First-principles data

Formula, Space group, Functional, Remark, Result, expt.
Y4Rh12Si, Im-3m, r2SCAN, -, elastic tensor component C11 242 GPa; elastic tensor component C12 145 GPa; elastic tensor component C44 65.1 GPa, -
CaY4Al5, P4/mmm, r2SCAN, -, elastic tensor component C11 77.6 GPa; elastic tensor component C12 48.2 GPa; elastic tensor component C13 50.2 GPa; elastic tensor component C33 76.3 GPa; elastic tensor component C44 67.5 GPa; elastic tensor component C66 68.9 GPa, -
Ta4NbCr, P4/mmm, r2SCAN, -, elastic tensor component C11 290 GPa; elastic tensor component C12 142 GPa; elastic tensor component C13 150 GPa; elastic tensor component C33 286 GPa; elastic tensor component C44 60.0 GPa; elastic tensor component C66 53.9 GPa, -
Y2PdAu3Al4, P-4m2, r2SCAN, -, elastic tensor component C11 167 GPa; elastic tensor component C12 71.9 GPa; elastic tensor component C13 97.8 GPa; elastic tensor component C33 162 GPa; elastic tensor component C44 45.9 GPa; elastic tensor component C66 36.8 GPa, -
Zr5Ti, Amm2, r2SCAN, -, elastic tensor component C44 41.4 GPa; elastic tensor component C55 34.5 GPa; elastic tensor component C66 34.4 GPa, -
Ag2PdP2O7, C2/c, r2SCAN, -, elastic tensor component C44 23.9 GPa; elastic tensor component C55 6.3 GPa; elastic tensor component C66 21.8 GPa; elastic tensor component C15 18.8 GPa; elastic tensor component C25 2.6 GPa; elastic tensor component C35 15.0 GPa, -
Mg2CdTe3, Cc, r2SCAN+rVV10, -, elastic tensor component C44 11.5 GPa; elastic tensor component C55 11.5 GPa; elastic tensor component C66 15.2 GPa; elastic tensor component C15 5.1 GPa; elastic tensor component C25 -5.2 GPa; elastic tensor component C35 -0.1 GPa, -
Mg3Sn2, R-3c, r2SCAN, -, elastic tensor component C11 99.0 GPa; elastic tensor component C12 27.6 GPa; elastic tensor component C13 21.4 GPa; elastic tensor component C33 87.1 GPa; elastic tensor component C44 4.4 GPa; elastic tensor component C14 0.4 GPa, -
NaN3, R-3m, r2SCAN, elastically unstable, elastic tensor component C11 37.8 GPa; elastic tensor component C12 14.0 GPa; elastic tensor component C13 21.8 GPa; elastic tensor component C33 104 GPa; elastic tensor component C44 -6.3 GPa; elastic tensor component C14 -0.4 GPa, -
Sc2HfTe4, C2/m, r2SCAN+rVV10, -, elastic tensor component C11 131 GPa; elastic tensor component C12 44.5 GPa; elastic tensor component C13 20.7 GPa; elastic tensor component C22 91.0 GPa; elastic tensor component C23 28.9 GPa; elastic tensor component C33 107 GPa, -
gray tin (Sn), -, r2SCAN, -, elastic tensor component C11 66.8 GPa; elastic tensor component C12 31.0 GPa; elastic tensor component C44 32.8 GPa, "C11 69 GPa (inelastic neutron scattering), C12 29.3 GPa (semiconducting form), C44 36.2 GPa (inelastic neutron scattering)"
ordered GaSb0.75As0.25, I-42m, r2SCAN+rVV10, -, elastic tensor component C11 95.0 GPa; elastic tensor component C12 42.2 GPa; elastic tensor component C13 42.3 GPa; elastic tensor component C33 94.8 GPa; elastic tensor component C44 47.4 GPa; elastic tensor component C66 47.5 GPa, -
Ag5O2(PO4)2, P-1, r2SCAN, -, elastic tensor component C11 77.8 GPa; elastic tensor component C12 64.5 GPa; elastic tensor component C13 56.0 GPa; elastic tensor component C22 130 GPa; elastic tensor component C23 63.2 GPa; elastic tensor component C33 116 GPa, -
HfSbS4, C2/m, r2SCAN+rVV10, -, elastic tensor component C46 -15.1 GPa, -
Nb2Ru3Pt3, Pmmm, r2SCAN, -, elastic tensor component C11 465 GPa; elastic tensor component C12 187 GPa; elastic tensor component C13 220 GPa; elastic tensor component C22 473 GPa; elastic tensor component C23 206 GPa; elastic tensor component C33 445 GPa, -
Sr2FeCuSn4, Amm2, r2SCAN, -, elastic tensor component C44 24.3 GPa; elastic tensor component C55 41.1 GPa; elastic tensor component C66 30.1 GPa, -
Bi4O3(BO3)2, P21/c, r2SCAN, -, elastic tensor component C44 40.5 GPa; elastic tensor component C55 37.2 GPa; elastic tensor component C66 39.6 GPa; elastic tensor component C15 -15.6 GPa; elastic tensor component C25 2.4 GPa; elastic tensor component C35 -9.3 GPa, -
VO2, C2/c, r2SCAN+U, -, elastic tensor component C11 249 GPa; elastic tensor component C12 85.9 GPa; elastic tensor component C13 77.8 GPa; elastic tensor component C22 135 GPa; elastic tensor component C23 45.8 GPa; elastic tensor component C33 165 GPa, -
Ag4FeF8, C2/m, r2SCAN+U, -, elastic tensor component C11 71.9 GPa; elastic tensor component C12 39.6 GPa; elastic tensor component C13 30.5 GPa; elastic tensor component C22 44.4 GPa; elastic tensor component C23 28.2 GPa; elastic tensor component C33 42.0 GPa, -
SrMgGaAl2, Imm2, r2SCAN, -, elastic tensor component C11 97.7 GPa; elastic tensor component C12 28.5 GPa; elastic tensor component C13 23.7 GPa; elastic tensor component C22 104 GPa; elastic tensor component C23 28.1 GPa; elastic tensor component C33 116 GPa, -
Ti2PdAl, P4/mmm, r2SCAN, -, elastic tensor component C11 158 GPa; elastic tensor component C12 136 GPa; elastic tensor component C13 112 GPa; elastic tensor component C33 213 GPa; elastic tensor component C44 88.4 GPa; elastic tensor component C66 82.4 GPa, -
RbLiCdS2, I-4m2, r2SCAN+rVV10, -, elastic tensor component C11 68.4 GPa; elastic tensor component C12 12.1 GPa; elastic tensor component C13 15.9 GPa; elastic tensor component C33 47.6 GPa; elastic tensor component C44 11.0 GPa; elastic tensor component C66 19.2 GPa, -
Sc3MgO, Cmmm, r2SCAN, -, elastic tensor component C11 165 GPa; elastic tensor component C12 22.7 GPa; elastic tensor component C13 57.0 GPa; elastic tensor component C22 167 GPa; elastic tensor component C23 63.2 GPa; elastic tensor component C33 140 GPa, -
ordered Hg0.8Cd0.2Se, P3m1, r2SCAN+rVV10, -, elastic tensor component C11 70.5 GPa; elastic tensor component C12 48.1 GPa; elastic tensor component C13 39.6 GPa; elastic tensor component C33 82.4 GPa; elastic tensor component C44 10.5 GPa; elastic tensor component C14 0.1 GPa, -
Ba2LaCu2CoO7, Pmmm, r2SCAN+U, -, elastic tensor component C44 55.7 GPa; elastic tensor component C55 43.6 GPa; elastic tensor component C66 85.9 GPa, -
Ir7Ga, Fm-3m, r2SCAN, -, elastic tensor component C11 536 GPa; elastic tensor component C12 245 GPa; elastic tensor component C44 225 GPa, -
Sc2RhGe, P21/m, r2SCAN, -, elastic tensor component C46 2.2 GPa, -
Zr2PtAu3, P4mm, r2SCAN, -, elastic tensor component C11 212 GPa; elastic tensor component C12 165 GPa; elastic tensor component C13 122 GPa; elastic tensor component C33 315 GPa; elastic tensor component C44 66.3 GPa; elastic tensor component C66 109 GPa, -
Nb2Cr3Fe, R-3m, r2SCAN, -, elastic tensor component C11 318 GPa; elastic tensor component C12 183 GPa; elastic tensor component C13 148 GPa; elastic tensor component C33 352 GPa; elastic tensor component C44 81.3 GPa; elastic tensor component C14 4.2 GPa, -
Pt2CuZn6, C2/m, r2SCAN, -, elastic tensor component C46 7.7 GPa, -
Ba2Pd(AsO4)2, C2/m, r2SCAN, -, elastic tensor component C46 7.1 GPa, -
V4WMo4, I4/mmm, r2SCAN, -, elastic tensor component C11 422 GPa; elastic tensor component C12 156 GPa; elastic tensor component C13 160 GPa; elastic tensor component C33 415 GPa; elastic tensor component C44 56.0 GPa; elastic tensor component C66 56.9 GPa, -